Simulation summary

Task: estimate the DFT (PBEsol) result for the (100) monoclinic Sc5InN6 surface [C2/m] (film thickness 14.3 Å).
Answer: ionisation energy 3.48 eV

Task: estimate the DFT-LDA result for hexagonal BaFe2Al9 [P6/mmm].
Answer: density of states within about 0.4 eV of the Fermi energy 0.588 states/eV per atom

Q: What does DFT (PBE) give for the (111) bcc potassium surface (film thickness 9.0 Å)?
A: The work function is 2.15 eV.
In the lab, K (Im-3m) shows a work function of 2.25 eV (mean of literature values).

Task: estimate the DFT-LDA result for a sheet of Sb2Te2S.
Answer: average nearest-neighbor distance 2.710 Å, thickness t measured between outermost atomic centres 6.515 Å, cell parameter a 8.087 Å, unit cell dimension b 10.19 Å, average distance between Te and its 3 nearest neighbours 2.976 Å and average distance between S and its 3 nearest neighbours 2.676 Å

Task: estimate the r2SCAN meta-GGA result for a neutral Al vacancy (10-fold site) in Ca2Al3As3 [P4mm] (32-atom cell, from the pure elements).
Answer: formation energy E_f 0.17 eV

Task: estimate the DFT (PBE) result for the (110) surface of rock-salt BaS [Fm-3m] (15.7 Å film).
Answer: computed band gap 1.89 eV
As measured, bulk BaS (Fm-3m) has a band gap of 4.0 eV.

Q: What does DFT (PBEsol) give for the (110) tetragonal Na3Cl2Br surface [I4/mmm] (film thickness 5.7 Å)?
A: The computed band gap is 4.79 eV.

Task: estimate the HSE06@PBE result for neutral interstitial fluorine in sellaite (magnesium fluoride) (-2.4% biaxial strain in the (001) plane, 24-atom supercell).
Answer: computed maximum bandgap in the neighbourhood of the Fermi energy 5.845 eV, computed ε(lowest unoccupied) − ε(highest occupied) 3.697 eV, net spin magnetisation per cell 1 μB and largest atomic spin magnetic moment 0.353 μB
As measured, undoped MgF2 (P42/mnm) has an optical gap of 11.8 eV (single crystal).

Q: What does DFT (PBE) give for the (11-20) surface of TiSiC2 [P3m1] (8.0 Å film)?
A: The conduction band minimum below the vacuum level is 3.62 eV.

Task: estimate the r2SCAN meta-GGA result for TlAlF4 [P4/mmm].
Answer: volume per atom 13.9 Å^3/atom
As measured, TlAlF4 (P4/mmm) has a volume of 13.87 Å³/atom (diffraction).

Task: estimate the PET-OMat-S (machine-learned potential) result for monoclinic Hf2TaW2C5 [C2/m].
Answer: E_f -0.49 eV atom⁻¹

Q: What does DFT (PBEsol) give for the (110) L10 NiFe surface [P4/mmm] (film thickness 10.5 Å)?
A: The density of states within about 0.2 eV of the Fermi energy is 0.868 states/eV per atom and the largest atomic spin magnetic moment is 2.922 μB.

Q: What does DFT (PBEsol) give for a slab cut parallel to the (111) plane of PdCd3 (approximately 7 Å thick, with Hg on the outermost Cd sites)?
A: The average nearest-neighbor distance is 2.854 Å, the thickness t measured between outermost atomic centres is 5.314 Å and the distance from a substituent to the closest unsubstituted atom of the slab is 2.987 Å.

Task: estimate the DFT (PBE) result for an indium-for-mercury substitution in cinnabar-type mercury telluride (1 in every 12 substituted).
Answer: substitution energy 0.06 eV

Q: What does PET-OMat-S (machine-learned potential) give for the (100) orthorhombic ThNi surface [Pnma] (film thickness 20.8 Å)?
A: The surface energy per unit area is 1.39 J/m2.

Q: What does DFT (PBEsol) give for trigonal In3Al2GaN6 [P31m]?
A: The average electron effective mass is 0.12 m_0.